V5Cr (P63/mmc), neutral V vacancy (16-fold site), 36-atom cell
functional: HSE06
electronic DOS in a window of about ±0.4 eV centered on the Fermi energy: 0.616 states/eV per atom

ScNi2Zn (P4/mmm), neutral Ni vacancy, 32-atom cell
functional: OFR2
electronic DOS in a window of about ±0.4 eV centered on the Fermi energy: 0.452 states/eV per atom

C₅Ti₃V₂ (C2/m, monoclinic), neutral vanadium monovacancy, 30-atom cell
functional: HSE06
electronic DOS in a window of about ±0.4 eV centered on the Fermi energy: 0.221 states/eV per atom

Cu₄LaSi₄Y (Cmmm, orthorhombic)
functional: HSE06
electronic DOS in a window of about ±0.4 eV centered on the Fermi energy: 0.201 states/eV per atom
G_Hill: 78.56 GPa
Young's modulus (Voigt–Reuss–Hill average): 191.2 GPa
frequency of the highest optical mode at Γ in the computed cell: 428.7 cm-1
energy relative to the composition-weighted average of YCu₂Si₂ and LaCu₂Si₂ in their I4/mmm forms: 10.36 meV atom⁻¹
ν_VRH: 0.217

NbRhZr₂ (P4/mmm, tetragonal), nickel replacing rhodium, 1 in 8
functional: HSE06
electronic DOS in a window of about ±0.4 eV centered on the Fermi energy: 0.751 states/eV per atom

IrNiScY (F4̄3m, cubic), neutral iridium on the yttrium site, 32-atom cell
functional: HSE06
electronic DOS in a window of about ±0.4 eV centered on the Fermi energy: 0.451 states/eV per atom

VNb2TaC4 (P4/mmm), W substituting for Nb, 1 in 8
functional: PBEsol
remark: doubtful: the cells may differ in a second way, such as a distortion that only some of them made, so their differences needn't come from the stated change
electronic DOS in a window of about ±0.4 eV centered on the Fermi energy: 0.444 states/eV per atom

AlCuSc₂ (P4/mmm, tetragonal), zirconium replacing scandium, 12.5% Zr
functional: WC
electronic DOS in a window of about ±0.4 eV centered on the Fermi energy: 0.770 states/eV per atom

Mo₃Se₈Ta (Pmm2, orthorhombic), sulfur replacing selenium (site 3 of 4), 1 in 16
functional: GFN1-xTB (tight binding)
remark: doubtful: it relaxed to a cell whose proportions differ from the given one's by over 8%
electronic DOS in a window of about ±0.4 eV centered on the Fermi energy: 0.327 states/eV per atom

Al₂Ni₃Ta (P4/mmm, tetragonal)
functional: TM
remark: doubtful: the average over energy may be far from the value at the Fermi level itself, and can even change the other way
electronic DOS in a window of about ±0.4 eV centered on the Fermi energy: 0.667 states/eV per atom

Al₃RhRu₂ (P4/mmm, tetragonal), neutral aluminum monovacancy (next to 8 Ru), 24-atom cell
functional: HSE06
electronic DOS in a window of about ±0.4 eV centered on the Fermi energy: 0.540 states/eV per atom

A15 triniobium aluminide, beryllium replacing aluminum, 1 in 8
functional: r2SCAN
electronic DOS in a window of about ±0.4 eV centered on the Fermi energy: 1.175 states/eV per atom

Mo₃S₇TeZr (P3m1, trigonal), neutral sulfur monovacancy (site 6 of 7), 36-atom cell
functional: GFN1-xTB (tight binding)
remark: doubtful: it relaxed to a cell whose proportions differ from the given one's by over 8%
electronic DOS in a window of about ±0.4 eV centered on the Fermi energy: 0.207 states/eV per atom

Co₂GeIrNi₃Si₅ (Pmm2, orthorhombic)
functional: r2SCAN
electronic DOS in a window of about ±0.4 eV centered on the Fermi energy: 0.317 states/eV per atom
degree of spin polarisation around EF: -19.88 %
highest spin magnetic moment among all atomic sites: 0.697 μ_B
energy relative to the composition-weighted average of Co₃Ni₃GeSi₅ and Ir₃Ni₃GeSi₅ in their Pmm2 forms: 31.04 meV atom⁻¹

W (tungsten) (Pm3̄n, cubic), substitutional nickel (12-fold site), 1 in 32
functional: r2SCAN
electronic DOS in a window of about ±0.4 eV centered on the Fermi energy: 0.435 states/eV per atom

In₃O₂Sr₉ (P3̄, trigonal), lead replacing indium (site 1 of 2), 1 in 9
functional: HSE06
electronic DOS in a window of about ±0.4 eV centered on the Fermi energy: 0.653 states/eV per atom

FeIn₂Mg₆Pd₅ (P1, triclinic), close pair
functional: SOGGA
electronic DOS in a window of about ±0.4 eV centered on the Fermi energy: 0.445 states/eV per atom
degree of spin polarisation around EF: -17.57 %
total magnetic moment per cell: 3.848 μ_B
highest spin magnetic moment among all atomic sites: 2.215 μ_B

Hf3Te2 (I4/mmm), Se substituting for Te, 1 in 10
functional: LDA
electronic DOS in a window of about ±0.4 eV centered on the Fermi energy: 0.621 states/eV per atom

Ir₃Rh (P4/mmm, tetragonal), neutral iridium on the rhodium site, 32-atom cell
functional: MVS
electronic DOS in a window of about ±0.4 eV centered on the Fermi energy: 0.942 states/eV per atom

Ni (Fm-3m)
functional: PBEsol+SOC
electronic DOS in a window of about ±0.4 eV centered on the Fermi energy: 1.508 states/eV per atom
highest spin magnetic moment among all atomic sites: 0.643 μ_B
maximum absolute m_orb over all atomic sites: 0.044 μ_B
experiment: ordered moment 0.62 μB (for Ni, neutron scattering)

NiRhSi₂ (P4mm, tetragonal), copper replacing nickel, 1 in 8
functional: PBEsol
electronic DOS in a window of about ±0.4 eV centered on the Fermi energy: 0.342 states/eV per atom

MgHfPtZn (F-43m), Al substituting for Pt, 12.5% Al
functional: r2SCAN
electronic DOS in a window of about ±0.4 eV centered on the Fermi energy: 0.333 states/eV per atom

La₂Ru₅Si₄ (Fmmm, orthorhombic), neutral hydrogen in an interstitial position, 33-atom cell
functional: r2SCAN
remark: doubtful: the average over energy may be far from the value at the Fermi level itself, and can even change the other way
electronic DOS in a window of about ±0.4 eV centered on the Fermi energy: 0.277 states/eV per atom

C₃SbTi₄ (P6₃/mmc, hexagonal), nitrogen replacing carbon (site 2 of 2), 5.56% N
functional: TASK
electronic DOS in a window of about ±0.4 eV centered on the Fermi energy: 0.391 states/eV per atom

V2CuAl (P4/mmm), Ag substituting for Cu, 1 in 8
functional: PBEsol
electronic DOS in a window of about ±0.4 eV centered on the Fermi energy: 0.846 states/eV per atom

NiAs-type PtSn, germanium replacing tin, 12.5% Ge
functional: optB88-vdW
electronic DOS in a window of about ±0.4 eV centered on the Fermi energy: 0.390 states/eV per atom

Ga₄IrLa₂Pt₃ (C222, orthorhombic), zinc replacing gallium (site 2 of 3), 1 in 12
functional: HISS
electronic DOS in a window of about ±0.4 eV centered on the Fermi energy: 0.435 states/eV per atom

Mn11Si5 (Pm-3m)
functional: r2SCAN
electronic DOS in a window of about ±0.4 eV centered on the Fermi energy: 0.606 states/eV per atom
degree of spin polarisation around EF: -54.83 %
highest spin magnetic moment among all atomic sites: 1.756 μ_B

C₂Hf₃Sn MAX phase, aluminum replacing tin, 1 in 6
functional: PBEsol
electronic DOS in a window of about ±0.4 eV centered on the Fermi energy: 0.236 states/eV per atom

MoP₂V (P3̄m1, trigonal), neutral vanadium monovacancy, 36-atom cell
functional: r2SCAN
electronic DOS in a window of about ±0.4 eV centered on the Fermi energy: 0.464 states/eV per atom

AlIn₇PSb₇ (Pm, monoclinic), mercury replacing indium (site 6 of 7), 14.3% Hg
functional: PBEsol
electronic DOS in a window of about ±0.4 eV centered on the Fermi energy: 0.388 states/eV per atom

Hf₂N₄VZr (R3m, rhombohedral)
functional: r2SCAN
electronic DOS in a window of about ±0.4 eV centered on the Fermi energy: 0.475 states/eV per atom